We ran r²SCAN on neutral O_i in Al8As7Sb in Cm, #8 (48-atom cell) and found that its calculated largest gap near EF is 1.367 eV and its calculated gap between the highest occupied and lowest unoccupied levels is 1.367 eV.
We ran r2SCAN+rVV10 on Cd substituting for V in scheelite-type ScVO4 in I41/a (1 in 4) and found that its calculated largest gap near EF is 1.429 eV and its calculated gap between the highest occupied and lowest unoccupied levels is 1.429 eV. In experiments on undoped ScVO4 (I41/amd), the optical gap is 3.49 eV (77 K, lowest band of the luminescence excitation spectrum).
When Hg_In (site 2 of 3) in In2PAs in I212121, #24 (1 in 16) is calculated with HSE06, the calculated largest gap near EF is 0.688 eV and the calculated gap between the highest occupied and lowest unoccupied levels is 0.000 eV.
We ran HSE06 on Nb substituting for Ta in K4Ta3BiO12 in Im-3m (1 in 6) and found that its calculated largest gap near EF is 2.254 eV and its calculated gap between the highest occupied and lowest unoccupied levels is 2.254 eV.
When In_Y in fergusonite NbYO4 (1 in 4) is calculated with sX-LDA, the calculated largest gap near EF is 4.547 eV and the calculated gap between the highest occupied and lowest unoccupied levels is 4.547 eV. Measurements on undoped NbYO4 (monoclinic fergusonite, C2/c) find a band gap of 4.55 eV (powder, UV-vis diffuse reflectance).
When neutral Se_i in MnSe in I-4m2, #119 (32-atom cell) is calculated with HSE06, the calculated largest gap near EF is 0.984 eV, the calculated gap between the highest occupied and lowest unoccupied levels is 0.000 eV, the total spin magnetic moment of the cell is 0.000 μ_B and the maximum site-projected spin moment is 4.422 μ_B. In experiments on undoped MnSe (NaCl type, Fm-3m), the band gap is 2.5 eV.
When rhombohedral LaGaO3 in R-3c is calculated with DD-RSH-CAM, the calculated largest gap near EF is 6.750 eV and the calculated gap between the highest occupied and lowest unoccupied levels is 6.750 eV. Experimentally, LaGaO3 (orthorhombic perovskite, Pnma) has a band gap of 4.4 eV.
We ran HSE06 on neutral Kr_i in NaGeP in P3m1, #156 (72-atom cell) and found that its calculated largest gap near EF is 1.317 eV and its calculated gap between the highest occupied and lowest unoccupied levels is 1.317 eV.
When SnTl2MgTe4 in I-42m, #121 is calculated with DD-r2SCANH, the calculated largest gap near EF is 1.368 eV and the calculated gap between the highest occupied and lowest unoccupied levels is 1.368 eV.
We ran HSE06 on tetragonal NbLaO4 and found that its calculated largest gap near EF is 5.887 eV and its calculated gap between the highest occupied and lowest unoccupied levels is 5.887 eV. In experiments on NbLaO4 (monoclinic fergusonite, C2/c), the band gap is 4.35 eV (powder, UV-vis diffuse reflectance).
When Ir substituting for Ga in hexagonal InGaO3 in P63/mmc (1 in 6) is calculated with MS1 (remark: doubtful: the moment doesn't fit the electron count, so bands are partly filled on this k-mesh), the calculated largest gap near EF is 0.427 eV and the calculated gap between the highest occupied and lowest unoccupied levels is 0.000 eV. Experiment gives undoped InGaO3 (β-Ga2O3 type, C2/m) a band gap of 3.3 eV (approximate).
When Rb6Ag3Cr3Se2Cl16 in P1 (close pair) is calculated with r2SCAN+rVV10, the calculated largest gap near EF is 0.700 eV and the calculated gap between the highest occupied and lowest unoccupied levels is 0.700 eV.
When ilmenite-type NbLiO3 in R-3, #148 is calculated with HSEsol, the calculated largest gap near EF is 5.611 eV and the calculated gap between the highest occupied and lowest unoccupied levels is 5.611 eV. Experimentally, NbLiO3 (R3c) has an optical gap of 3.78 eV (single crystal, indirect, non-reduced crystal, optical absorption).
We ran PBEsol on neutral v_V in VTa2O6 in C2/m, #12 (36-atom cell) (remark: doubtful: the cell isn't fully relaxed) and found that its calculated largest gap near EF is 2.568 eV and its calculated gap between the highest occupied and lowest unoccupied levels is 0.000 eV.
When As_P (site 2 of 2) in alpha-P3N5 in C2/c, #15 (16.7% As) is calculated with HSE06, the calculated largest gap near EF is 5.127 eV and the calculated gap between the highest occupied and lowest unoccupied levels is 5.127 eV. When P3N5 (amorphous) is measured, the optical gap is 5.1 eV (film, approximate value).
When As substituting for Si in Al2SiO5 in Pnnm (1 in 4) is calculated with HSE06, the calculated largest gap near EF is 2.316 eV, the calculated gap between the highest occupied and lowest unoccupied levels is 1.930 eV, the total spin magnetic moment of the cell is 1 μ_B and the maximum site-projected spin moment is 0.186 μ_B. In the lab, undoped Al2SiO5 (andalusite, Pnnm) shows a band gap of 9.2 eV (300 K, normal-incidence specular reflectance).
We ran HSE06 on In_Hg in HgLiFrS2 in I-4m2, #119 (20% In) (remark: doubtful: the k-mesh, or the interpolation on it, may be too coarse) and found that its calculated largest gap near EF is 1.950 eV.
We ran HSE06 on Pt_Zr in scheelite-type ZrSiO4 (1 in 4) and found that its calculated largest gap near EF is 3.589 eV and its calculated gap between the highest occupied and lowest unoccupied levels is 3.589 eV. In the lab, undoped ZrSiO4 (amorphous) shows a band gap of 6.0 eV.
When a neutral Si vacancy in GeSiO4 in P-421m (24-atom cell) is calculated with LAK, the calculated largest gap near EF is 3.927 eV and the calculated gap between the highest occupied and lowest unoccupied levels is 0.000 eV.
We ran optB86b-vdW on Br_O (site 5 of 5) in beta-V2O5 (1 in 20) (remark: doubtful: the moment doesn't fit the electron count, so bands are partly filled on this k-mesh) and found that its calculated largest gap near EF is 0.904 eV and its calculated gap between the highest occupied and lowest unoccupied levels is 0.000 eV. Experiment gives undoped V2O5 (Pmmn) a band gap of 2.3 eV.
We ran DD-PBE0 on Cd3SSe2 in Cc, #9 and found that its calculated largest gap near EF is 1.705 eV and its calculated gap between the highest occupied and lowest unoccupied levels is 1.705 eV.
When neutral V_S in AgMgKS2 in P2/c, #13 (40-atom cell) is calculated with LDA, the calculated largest gap near EF is 1.657 eV and the calculated gap between the highest occupied and lowest unoccupied levels is 1.657 eV.
We ran DD-r2SCANH on Ir_V in VLuO4 in C2/c, #15 (1 in 4) and found that its calculated largest gap near EF is 2.319 eV, its calculated gap between the highest occupied and lowest unoccupied levels is 2.319 eV, its total spin magnetic moment of the cell is 2 μ_B and its maximum site-projected spin moment is 1.176 μ_B. Experiment gives undoped VLuO4 (I41/amd) a band gap of 3.8 eV (single crystal).
When Ta_Y in hexagonal delafossite CuYO2 (25% Ta) is calculated with MS2, the calculated largest gap near EF is 0.361 eV and the calculated gap between the highest occupied and lowest unoccupied levels is 0.000 eV. Experimentally, undoped CuYO2 (phase not stated) has an optical gap of 3.5 eV.